DFT results

Q: What does N12 give for InAlPAs (space group R3m) (-0.5% biaxial strain in the (0001) plane)?
A: The cell volume per atom is 23 Å3/atom.

Q: What does PET-OMAD-S (machine-learned potential) give for PdAlTe4 (space group C2/m) (-1.6% biaxial strain in the (001) plane)?
A: The cell volume per atom is 25 Å3/atom.

Task: estimate the r2SCAN result for HfTiSi (space group P4/nmm).
Answer: cell volume per atom 17 Å3/atom

Q: What does r2SCAN give for Ag3AuS2 (space group R-3m)?
A: The cell volume per atom is 25 Å3/atom.
Experiment gives Ag3AuS2 (P4132) a volume of 19.13 Å³/atom (diffraction).

Q: What does PBEsol give for BaAlNiGe2 (space group F222)?
A: The cell volume per atom is 20 Å3/atom.

Q: What does PBEsol give for Cu3PSe4 (space group P-43m)?
A: The cell volume per atom is 20 Å3/atom.
Experiment gives Cu3PSe4 (Pmn21) a volume of 20.39 Å³/atom (diffraction).

Task: estimate the SevenNet-l3i5 (machine-learned potential) result for AlGa3N3As (space group Cm).
Answer: cell volume per atom 14 Å3/atom

Q: What does r2SCAN give for B19 VPt (+1.6% uniaxial strain along [010])?
A: The cell volume per atom is 14 Å3/atom.
As measured, unstrained VPt (P4/mmm) has a volume of 14.08 Å³/atom (diffraction).

Q: What does SCAN give for Al3P2As (space group I-4m2) (+0.5% biaxial strain in the (001) plane)?
A: The cell volume per atom is 21 Å3/atom.

Task: estimate the r2SCAN+rVV10 result for Ca6SiGeO2 (space group Fm-3m).
Answer: cell volume per atom 21 Å3/atom

Q: What does LDA give for Ba3MgO (space group Pm-3m)?
A: The cell volume per atom is 32 Å3/atom.

Q: What does OFR2 give for TiRuRhAl (space group P4mm)?
A: The cell volume per atom is 14 Å3/atom.

Task: estimate the vdW-DF-cx result for Ti3TaO (space group Pm-3m).
Answer: cell volume per atom 14 Å3/atom

Q: What does r2SCAN give for RhB (space group I4/mmm)?
A: The cell volume per atom is 12 Å3/atom.

Q: What does r2SCAN give for Au5In (space group P-62m)?
A: The cell volume per atom is 18 Å3/atom.

Q: What does PBEsol give for Cd4Hg2STe5 (space group P3m1) (-2% biaxial strain in the (0001) plane)?
A: The cell volume per atom is 32 Å3/atom.

Task: estimate the PBEsol result for La6InAgZn4 (space group I4/mmm) (-1.2% uniaxial strain along [001]).
Answer: cell volume per atom 26 Å3/atom

Q: What does PBEsol give for hexagonal-diamond Ge (space group P6_3/mmc) (+0.8% biaxial strain in the (0001) plane)?
A: The cell volume per atom is 23 Å3/atom.
Measurements on unstrained Ge (Fd-3m) find a volume of 22.63 Å³/atom (298 K, diffraction).

Q: What does r2SCAN give for MgLaCo2P2 (space group P-3m1)?
A: The cell volume per atom is 16 Å3/atom.

Q: What does PET-OMAD-S (machine-learned potential) give for 3R-AgInO2 (-0.8% biaxial strain in the (11-20) plane)?
A: The cell volume per atom is 15 Å3/atom.
Experimentally, unstrained AgInO2 (R-3m) has a volume of 14.63 Å³/atom (diffraction).

Task: estimate the r2SCAN+D3(BJ) result for HfZrS3Se (space group Pm).
Answer: cell volume per atom 23 Å3/atom

Task: estimate the r2SCAN result for Au2ZnSiS4 (space group Pmn21) (-3.6% biaxial strain in the (001) plane).
Answer: cell volume per atom 20 Å3/atom

Task: estimate the r2SCAN result for Ti3MgC (space group Pm-3m).
Answer: cell volume per atom 15 Å3/atom

Q: What does r2SCAN give for Cu2NiCo (space group P4/mmm)?
A: The cell volume per atom is 11 Å3/atom.